formula & space group & system & theory & remark & result & expt. \\
\hline
B$_{2}$NP & P-4m2, #115 & Si$_{N}$, 1 in every 16 substituted & r²SCAN & - & lattice constant a 2.924 Å; lattice constant c 8.257 Å; mean distance from the doped site to its 4 nearest neighbours 1.954 Å; change in volume per atom 2.450 % & - \\
VNbO$_{4}$(001) slab & I4$_{1}$/a, #88 & 10.1 Å thick film & r²SCAN+D3(BJ)-ATM & - & largest spin moment on one atom 1.613 μB & - \\
1T-VSe$_{2}$ & - & S$_{Se}$, 1 in every 18 substituted & MACE-MPA-0 (machine-learned potential) & doubtful: it includes the strain energy of another functional's geometry & substitution energy -0.14 eV & - \\
La$_{2}$TiIr$_{4}$Ge$_{3}$ & P-4m2, #115 & neutral V$_{Ge}$ (4-fold site), supercell size: 30 atoms & r²SCAN & doubtful: the average over energy may be far from the value at the Fermi level itself, and can even change the other way & density of states within about 0.4 eV of the Fermi level 0.583 states/eV per atom & - \\
CsMgInAs$_{2}$ & C2/m, #12 & neutral V$_{As}$ (3-fold site), 30-atom supercell, referenced to the pure elements & PET-OMat-S (machine-learned potential) & - & formation energy 1.59 eV & - \\
Ti$_{4}$Mo(010) slab & P2$_{1}$/m, #11 & 4.4 Å thick film & PBEsol & - & work function 3.91 eV & - \\
Mg2Cd2S3Te & P3m1 & (11-20) surface, 8.4 Å film & r²SCAN & - & electron affinity 3.52 eV & - \\
TiTa$_{8}$(110) slab & I4/mmm, #139 & 13.9 Å thick film & r²SCAN+SOC & - & work function 4.88 eV & - \\
RhPtSi & F-43m & neutral Pt-on-Rh antisite, 48-atom cell & MS-PBEl & - & density of states within about 0.4 eV of the Fermi level 0.286 states/eV per atom & - \\
SnNb$_{2}$MoS$_{8}$ & P3m1, #156 & neutral V$_{S}$ (site 1 of 8), supercell size: 36 atoms & HSE12 & - & net spin moment of the cell 3.007 μB; largest spin moment on one atom 0.634 μB & - \\
Ca$_{2}$CuO$_{3}$(100) slab & Immm, #71 & 9.7 Å thick film & r²SCAN & - & density of states within about 0.2 eV of the Fermi level 0.207 states/eV per atom & - \\
Mg$_{2}$Pt$_{4}$Pd$_{2}$B(101) slab & I4/mmm, #139 & 18.6 Å thick film & HSE06 & - & computed band gap 0.00 eV & - \\
Nb$_{2}$WSi$_{4}$Ge$_{2}$ & C2, #5 & - & PBEsol & - & computed band gap 0.00 eV & - \\
LaZr$_{2}$Ir$_{2}$ & I4/mmm, #139 & neutral La$_{Zr}$, 25-atom supercell, referenced to the pure elements & HSE06 & doubtful: it includes the strain energy of another functional's geometry & formation energy 1.39 eV & - \\
MgCo$_{3}$Al$_{2}$(110) slab & P4/mmm, #123 & 4.0 Å thick film & r²SCAN & doubtful: it includes the strain energy of another functional's geometry & surface energy 1.70 J/m2 & - \\
UPtAl & P-62m, #189 & - & HSE06 & - & computed band gap 0.00 eV & band gap 0 eV (a metal, no gap) \\
ZrNb$_{2}$Mo$_{2}$ & Cmcm, #63 & - & PBEsol & - & lowest optical phonon at the zone centre (negative if imaginary) 70.56 cm⁻¹ & - \\
ordered ZrS$_{1.5}$Se$_{0.5}$ & - & 2D slab & r²SCAN & - & lattice constant a 3.721 Å; lattice constant b 6.444 Å; height between the outermost atoms 3.036 Å & - \\
LaZrTe$_{3}$(100) slab & C2/m, #12 & 12.6 Å thick film & HSE12s & - & computed band gap 0.00 eV & - \\
Sc$_{6}$MoO$_{12}$ & R-3, #148 & Mn$_{Sc}$, 1 in every 18 substituted & HSE06 & - & lattice constant a 9.262 Å; lattice constant c 8.666 Å; change in volume per atom -0.282 % & - \\
In$_{2}$ZrCl$_{6}$(001) slab & C2/m, #12 & 22.9 Å thick film & HSE06 & doubtful: it includes the strain energy of another functional's geometry & surface energy -0.03 J/m2 & - \\
Zn$_{7}$S$_{3}$Se$_{4}$ & R3m, #160 & P$_{Se}$ (site 2 of 4), 1 in every 12 substituted & PBEsol & - & substitution energy 1.75 eV & - \\
ordered BeSiAs$_{0.5}$P$_{1.5}$ & Pm, #6 & - & rSCAN & - & volume 17.2 Å³/atom & - \\
Ni$_{3}$CuAl$_{2}$ & P4/mmm, #123 & - & LDA & doubtful: the average over energy may be far from the value at the Fermi level itself, and can even change the other way & density of states within about 0.4 eV of the Fermi level 0.468 states/eV per atom & - \\
Mn$_{5}$FeNi$_{4}$ & P4/m, #83 & - & r²SCAN & - & density of states within about 0.4 eV of the Fermi level 0.400 states/eV per atom; spin polarisation near the Fermi level -22.45 %; largest spin moment on one atom 3.770 μB & - \\
YSc$_{2}$GaO & Cmcm, #63 & - & MACE-MPA-0 (machine-learned potential) & - & bulk modulus 92 GPa & - \\
Fe$_{2}$Co$_{3}$Pt$_{4}$(001) slab & C2/m, #12 & 15.0 Å thick film & LDA & - & work function 4.54 eV & - \\
ZnIn$_{2}$SiO$_{6}$ & R-3, #148 & Cd$_{Zn}$, 1 in every 4 substituted & OFR2 & doubtful: it includes the strain energy of another functional's geometry & substitution energy 0.99 eV & - \\
Sc3Hf3MnTe2 & P-62m & - & HSE06 & - & density of states within about 0.4 eV of the Fermi level 0.516 states/eV per atom; spin polarisation near the Fermi level -2.74 %; largest spin moment on one atom 3.014 μB & - \\
H$_{4}$NBr phase III & - & 2D slab, 1 layer thick & HSE06+D3 & - & computed smallest direct gap 6.171 eV; hole mass (harmonic mean over directions) 6.225 m_e & - \\
SnTaNbO$_{6}$ & Cm, #8 & neutral V$_{O}$ (site 6 of 6), supercell size: 27 atoms & HSE06 & - & mean outward shift of the defect site's first shell of neighbours -0.155 Å; largest shift of a host atom 0.943 Å & - \\
Pb4S3Se & P21/m & (100) surface, 7.9 Å film & PBEsol & - & surface energy 0.42 J/m2 & - \\